Task: estimate the PBE0@PBE result for SiO2 [P6222] (+1% biaxial strain in the (0001) plane).
Answer: calculated smallest direct gap 8.428 eV
Measurements on unstrained SiO2 (P42/mnm) find an optical gap of 8.75 eV (single crystal, 290 K, optical absorption threshold).

Task: estimate the DFT (PBEsol) result for Zr4NbN5 [#139].
Answer: volume 11.5 Å³ per atom

Q: What does DFT (PBEsol) give for CdSnPAs [R3m]?
A: The volume is 26.7 Å³ per atom.

Q: What does DFT (PBEsol) give for HfZrSiPd [#6] (on the lattice of HfZrSiGe)?
A: The density of states within about 0.2 eV of the Fermi level is 0.741 states/eV per atom.